Calculated properties

With HSE06, we obtain for Cs2CdGeI6 (Fm-3m) a computed min. direct gap of 2.08 eV.
With HSE06, we obtain for LiNb3O8 (P21/c) a computed min. direct gap of 4.69 eV. Experimentally, LiNb3O8 (P21/c) has a band gap of 3.76 eV (powder, diffuse reflectance).
With HSE06, we obtain for Ba2Hf7O16 (R-3) a computed min. direct gap of 5.93 eV and a computed band gap with SOC of 5.71 eV.
Calculations on La3Mg2Sb3O14 (R-3m) with HSE06 yield a computed min. direct gap of 4.61 eV.
Calculations on GeSb2PTeI3 (R3m) with HSE06 yield a computed min. direct gap of 0.63 eV.
Calculations on RbAgCdTe2 (I-4m2) with HSE06+D3 yield a computed min. direct gap of 1.91 eV, a computed band gap with SOC of 1.59 eV, a D_calc of 6.20 g/cm³ and a formation energy with respect to competing phases of -22 meV atom⁻¹.
Calculations on KNaTiCl6 (P21) with r²SCAN+U+rVV10 yield a computed min. direct gap of 2.67 eV.
Calculations on BaAg2Te2 (Pnma) with HSE06 yield a computed min. direct gap of 1.47 eV.
With HSE06, we obtain for SiTe2O8 (P21) a computed min. direct gap of 3.34 eV, a computed band gap with SOC of 3.31 eV, a D_calc of 5.65 g/cm³ and a formation energy with respect to competing phases of 139 meV atom⁻¹.
Calculations on α-SnS (Pnma) (no spin) with r²SCANh yield a computed min. direct gap of 0.92 eV and a D_calc of 4.86 g/cm³. In the lab, SnS (Pnma) shows a density of 5.27 g/cm³. In the lab, SnS (orthorhombic layered Pmcn, Pnma) shows a smallest direct gap of 1.29 eV (300 K, polarised photoluminescence).
With HSE06, we obtain for MgSi7C7 (P3m1) a computed min. direct gap of 3.88 eV, a D_calc of 3.19 g/cm³ and a formation energy with respect to competing phases of 36 meV atom⁻¹.
With HSE06, we obtain for Sr8Be2GeSi5O16(BO3)4 (P2) a computed min. direct gap of 6.31 eV.
With HSE06, we obtain for AgNiCoO4 (P2/m) a computed min. direct gap of 2.08 eV.
With HSE06, we obtain for K2Pd3PtSe6 (P-3m1) a computed min. direct gap of 1.93 eV.
Calculations on Ga9Sb13 (Amm2) with HSE06 yield a computed min. direct gap of 1.24 eV.
Calculations on GeCOF6 (P1) with HSE06 yield a computed min. direct gap of 6.91 eV.
With HSE06, we obtain for CsNaY3(O2)F9 (Ama2) a computed min. direct gap of 6.61 eV.
Calculations on SnSe (P-3m1) with HSE06 yield a computed min. direct gap of 1.52 eV and a D_calc of 4.81 g/cm³. In experiments on SnSe (Pnma), the smallest direct gap is 1.3 eV and the density is 6.18 g/cm³ (theoretical (fully dense) density).
With HSE06, we obtain for chalcopyrite MgSiAs2 a computed min. direct gap of 1.82 eV, a computed band gap with SOC of 1.77 eV, a D_calc of 3.59 g/cm³ and a formation energy with respect to competing phases of -13 meV atom⁻¹. Experiment gives it an optical gap of 1.83 eV (at an unstated temperature) and a band gap of 1.83 eV.
With HSE06, we obtain for LaLuO3 (Pnma) a computed min. direct gap of 6.36 eV, a computed band gap with SOC of 6.33 eV, a D_calc of 8.19 g/cm³ and a formation energy with respect to competing phases of 9 meV atom⁻¹. When it is measured, the optical gap is 5.6 eV (at an unstated temperature, on a single crystal) and the optical gap is 5.6 eV (perovskite).
With HSE06, we obtain for K5AlO4 (Pbca) a computed min. direct gap of 3.89 eV.
Calculations on Ga2AlAs3 (I-4m2) with HSE06 yield a computed min. direct gap of 1.70 eV, a computed band gap with SOC of 1.59 eV, a D_calc of 4.72 g/cm³ and a formation energy with respect to competing phases of 2 meV atom⁻¹.
With HSE06, we obtain for Tl4CdNb2O8 (P-4) a computed min. direct gap of 2.93 eV, a computed band gap with SOC of 2.62 eV, a D_calc of 5.53 g/cm³ and a formation energy with respect to competing phases of 40 meV atom⁻¹.
Calculations on Al4Si3O12 (Pmma) with HSE06 yield a computed min. direct gap of 6.16 eV, a D_calc of 3.58 g/cm³ and a formation energy with respect to competing phases of 144 meV atom⁻¹.
Calculations on CaPtO3 (R-3) with HSE06 yield a computed min. direct gap of 3.46 eV.
Calculations on BAs (P63mc) with r²SCAN yield a computed min. direct gap of 2.68 eV. As measured, BAs (zinc blende, F-43m) has a smallest direct gap of 4.12 eV (300 K, spectroscopic ellipsometry).
Calculations on Lu2NiB3C3Bi (R3) with HSE06 yield a computed min. direct gap of 0.83 eV.
With r²SCAN+rVV10, we obtain for La4Be5B11O27F (P1) a computed min. direct gap of 4.99 eV.
With HSE06+D3, we obtain for BeI2 (Ibam) a computed min. direct gap of 4.76 eV, a D_calc of 4.55 g/cm³ and a formation energy with respect to competing phases of 16 meV atom⁻¹. In experiments on it, the density is 4.325 g/cm³ (orthorhombic, 298 K).
Calculations on ordered Mg0.5Cd0.5Sb2 (F222) with HSE06 yield a computed min. direct gap of 1.31 eV.
Calculations on BeZrO3 (R-3c) with HSE06 yield a computed min. direct gap of 6.07 eV.
Calculations on GeSi2O6 (P212121) with HSE06 yield a computed min. direct gap of 6.62 eV.